{"formula": "hexagonal ordered In₀.₅Ga₀.₅S", "sg": "P6₃mc, No. 186", "xc": "SevenNet-l3i5+D3(BJ) (machine-learned potential)", "single-crystal elastic constant C44 [GPa]": 6.62}
{"formula": "monoclinic ordered Si₂.₅Ge₀.₅P₄", "sg": "Pm, No. 6", "case": "-1.5% biaxial strain in the (010) plane", "xc": "SevenNet-0 (machine-learned potential)", "E(ε) − E(0) [meV per atom]": 2.969, "avg. in-plane stress (+ = tension) [GPa]": -1.512}
{"formula": "tetragonal PtPd₄Fe₅", "sg": "P4/mmm, No. 123", "xc": "PBEsol", "average volume per atom [A^3/atom]": 13.3}
{"formula": "VSiC2", "sg": "P63mc", "case": "at 5 GPa", "xc": "PBEsol", "unit cell dimension a [Å]": 3.077, "lattice parameter c [Å]": 10.36, "calculated density [g/cm³]": 4.031, "average nearest-neighbor distance [Å]": 1.887, "⟨dNN⟩ (V site, 4-fold coordination) [Å]": 1.936}
{"formula": "Ruddlesden–Popper Nb₂SrLi₂O₇", "sg": "I4/mmm, No. 139", "xc": "vdW-DF-C09", "conduction-band effective mass [mₑ]": 0.40}
{"formula": "Ag3In3Sb2", "sg": "Pmm2", "xc": "TPSS", "N(E) within ~0.2 eV of EF [states/eV per atom]": 0.400}
{"formula": "In3GaP4", "sg": "P-43m", "case": "-2% uniaxial strain along [110]", "xc": "MACE-MPA-0+D3(BJ) (machine-learned potential)", "remark": "without LO-TO splitting", "ω_max(Γ) [cm-1]": 333}
{"formula": "trigonal SnSi₅C₄Ge₂", "sg": "P3m1, No. 156", "case": "+1% biaxial strain in the (10-10) plane", "xc": "LDA", "N(E) within ~0.4 eV of EF [states/eV per atom]": 0.165}
{"formula": "cubic AlNb₃", "sg": "Pm3̄n, No. 223", "case": "on the lattice of Nb3Pb", "xc": "r²SCAN", "computed energy band gap [eV]": 0.00, "measured": "unstrained AlNb3 (Pm-3n): band gap = 0 eV (a metal, no gap)"}
{"formula": "zinc-blende AlAs", "sg": "F4̄3m, No. 216", "case": "on the lattice of GaAs", "xc": "HSE06", "computed energy band gap [eV]": 2.11, "measured": "unstrained AlAs (F-43m): band gap = 2.16 eV (approximate)"}
{"formula": "B2 NiTi", "xc": "PBE", "average volume per atom [A^3/atom]": 13.6, "measured": "NiTi (P21/m): volume = 13.73 Å³/atom (diffraction)"}
{"formula": "Zr2TiS6", "sg": "P-3m1", "xc": "r²SCAN", "remark": "doubtful: it includes the strain energy of another functional's geometry", "enthalpy of formation [eV/atom]": -1.36}
{"formula": "Cs2GeF6", "sg": "Fm-3m", "xc": "r²SCAN", "remark": "without LO-TO splitting", "ω_max(Γ) [cm-1]": 599, "measured": "highest zone-centre phonon = 614 cm⁻¹ (powder, Raman)"}
{"formula": "monoclinic ordered Hf₀.₅Ti₀.₅Si", "sg": "P2₁/m, No. 11", "xc": "PET-OMAD-S (machine-learned potential)", "average volume per atom [A^3/atom]": 15.7}
{"formula": "monoclinic TiWHf₂O₈", "sg": "Pm, No. 6", "case": "-1.6% biaxial strain in the (001) plane", "xc": "PBEsol", "unit cell dimension a [Å]": 4.694, "lattice parameter b [Å]": 3.022, "lattice parameter c [Å]": 9.711, "calculated density [g/cm³]": 8.638, "average nearest-neighbor distance [Å]": 1.987, "minimum distance from W to its nearest neighbors [Å]": 1.907}
{"formula": "tetragonal SnZnNiCo", "sg": "P4mm, No. 99", "case": "+2.4% biaxial strain in the (001) plane", "xc": "SCAN", "N(E) within ~0.2 eV of EF [states/eV per atom]": 0.485, "spin polarisation in the vicinity of the Fermi level [%]": -21.55, "maximum spin magnetic moment on a single atom [μB]": 1.357}
{"formula": "tetragonal Al₂LuLaO₆", "sg": "I4̄2m, No. 121", "xc": "PBEsol", "computed Eg (direct) [eV]": 3.796}
{"formula": "1T-SnSe2", "sg": "P-3m1", "xc": "PBE+D3(BJ)", "average volume per atom [A^3/atom]": 25.6, "measured": "volume = 25.74 Å³/atom (diffraction)"}
{"formula": "monoclinic W₂Ta₂CN₃", "sg": "Cm, No. 8", "case": "on the lattice of Ta2Nb2CN3", "xc": "LDA", "N(E) within ~0.2 eV of EF [states/eV per atom]": 0.448}
{"formula": "TiHfSe₂Te₂", "case": "freestanding sheet, -2% biaxial strain in its plane", "xc": "PBEsol", "N(E) within ~0.2 eV of EF [states/eV per atom]": 0.395, "E(ε) − E(0) [meV per atom]": 7.051, "mean in-plane stress (σxx + σyy)/2 (negative in compression) [N/m]": -1.392}
{"formula": "zinc-blende AlN", "case": "+1% biaxial strain in the (111) plane", "xc": "PBE0", "computed energy band gap [eV]": 5.20, "measured": "unstrained AlN (zinc blende, F-43m): band gap = 5.34 eV (indirect)"}
{"formula": "monoclinic HgCd₄S₂Te₃", "sg": "Cm, No. 8", "case": "-1% biaxial strain in the (100) plane", "xc": "Stillinger-Weber (force field)", "average volume per atom [A^3/atom]": 29.6}
{"formula": "orthorhombic Ti₃TaSi₄", "sg": "Pmmm, No. 47", "xc": "PBEsol", "N(E) within ~0.2 eV of EF [states/eV per atom]": 0.557}
{"formula": "WMoSe6", "sg": "P4mm", "xc": "PBEsol", "enthalpy of formation [eV/atom]": 0.20}